Simulation summary

With GFN1-xTB (tight binding), we obtain for ordered Sn₀.₁₂₅Si₀.₈₇₅C (P3m1) (ε_biax = -0.8% in the (0001) plane) a calculated minimum direct band gap of 2.506 eV.

In experiments on InTe (tetragonal TlSe-type, I4/mcm), the band gap is 0.4 eV (77 K, scanning tunnelling spectroscopy). With HSE06@PBE, we obtain for InTe (C2/m) a calculated minimum direct band gap of 0.598 eV.

With HSE06@PBE, we obtain for ordered In₀.₅Ga₀.₂₅Al₀.₂₅N (I4̄) (strained +1.5% in shear between [100] and [001]) a calculated minimum direct band gap of 2.016 eV.

With PBEsol, we obtain for CaSnZr₂O₆ (P4/mmm) a calculated minimum direct band gap of 2.663 eV.

With TPSS, we obtain for HfSiC₂ (R3m) a calculated minimum direct band gap of 1.249 eV.

Calculations on Li₆AsO₅Cl (F4̄3m) (ε_biax = +1.5% in the (001) plane) with PBEsol yield a calculated minimum direct band gap of 3.719 eV.

With LDA, we obtain for Al7As2Sb5 (R3m) a calculated minimum direct band gap of 0.534 eV.

With revTPSS, we obtain for Mg2CdZnO4 (P4/mmm) a calculated minimum direct band gap of 2.286 eV.

With PBE0, we obtain for Si2GeSn (Pmm2) (remark: doubtful: the step to a band edge, which was taken from another method's bands, may not hold here) a calculated minimum direct band gap of 1.493 eV.

With HSE06, we obtain for ordered KCl₀.₈I₀.₂ (R3̄m) (at 4 GPa) a calculated minimum direct band gap of 5.123 eV.

Calculations on SiGe3 (P-4m2) with HSE06 yield a calculated minimum direct band gap of 1.251 eV.

With PBEsol, we obtain for ordered Sn₀.₂₅Ge₀.₂₅Si₀.₅O₂ (Immm) (in the TiGeSi₂O₈ lattice) a calculated minimum direct band gap of 3.104 eV.

Experimentally, Mg0.5Zn0.5O (alloy, P63mc) has a band gap of 4.5 eV (film). With HSE06@PBE, we obtain for ordered Mg₀.₅Zn₀.₅O (Pmc2₁) (strained +4.5% in shear between [001] and [100]) a calculated minimum direct band gap of 3.796 eV.

Calculations on WGeSiO₆ (P2) (at 3 GPa) with r2SCAN yield a calculated minimum direct band gap of 2.875 eV.

With PBE0@PBE, we obtain for ordered W₀.₅Mo₀.₅O₃ (P2₁) a calculated minimum direct band gap of 3.630 eV.

With HSE06@PBE, we obtain for RbPb₂PBr₂ (P6̄m2) (ε_biax = +2% in the (0001) plane) a calculated minimum direct band gap of 0.446 eV.